| Crystal | Space group | measured | Functional | Remark | Result |
|---|---|---|---|---|---|
| MgGeN2 | R-3m | - | DFT (PBEsol) | - | κ_L perpendicular to c at 300 K 21.10 W/mK; κ_L along the c axis at 300 K 15.32 W/mK |
| MgAg2SnSe4 | I-4 | - | r2SCAN meta-GGA | doubtful | κ_L perpendicular to c at 300 K 0.697 W/mK |
| anatase TiO2 | I41/amd | TiO2 (I41/amd): thermal conductivity = 13.9 W/(m K) (film, 345 nm, in the basal plane, 295 K, beam-offset time-domain thermoreflectance), thermal conductivity = 4.3 W/(m K) (film, 345 nm, along c, 295 K, time-domain thermoreflectance) | DFT (PBEsol) | doubtful: two programs disagree under PBEsol | κ_L perpendicular to c at 300 K 11.86 W/mK; κ_L along the c axis at 300 K 6.272 W/mK |
| Sc2Au2SnGe | P-4m2 | - | DFT (PBEsol) | - | κ_L perpendicular to c at 300 K 10.49 W/mK; κ_L along the c axis at 300 K 10.00 W/mK |
| Ge3Sn4 | R3m | - | DFT (PBEsol) | doubtful; metallic, and in good metals electrons carry most of the heat; the lattice part leaves out scattering by electrons, so may be too high | κ_L perpendicular to c at 300 K 8.688 W/mK; average lattice thermal conductivity of the isotopically pure crystal at 300 K 8.031 W/mK |
| cadmium cyanamide | R-3m | - | r2SCAN meta-GGA | - | κ_L perpendicular to c at 300 K 6.248 W/mK |
| Hg2Cd4SeTe5 | P3m1 | - | DFT (PBEsol) | doubtful | κ_L perpendicular to c at 300 K 1.833 W/mK |
| magnesium cyanamide | R-3m | - | r2SCAN meta-GGA | - | κ_L perpendicular to c at 300 K 26.86 W/mK; κ_L along the c axis at 300 K 30.52 W/mK |
| Li2SnF6 | P-31m | - | DFT (PBEsol) | doubtful: two programs disagree under PBEsol | κ_L perpendicular to c at 300 K 3.197 W/mK |
| 2H-copper gallium oxide | - | - | r2SCAN meta-GGA | doubtful | κ_L perpendicular to c at 300 K 22.99 W/mK |
| ZnGa2SnAs4 | I-42m | - | r2SCAN meta-GGA | doubtful | κ_L perpendicular to c at 300 K 21.91 W/mK |
| sodium tantalate | R3c | - | DFT (PBEsol) | doubtful | κ_L perpendicular to c at 300 K 3.373 W/mK |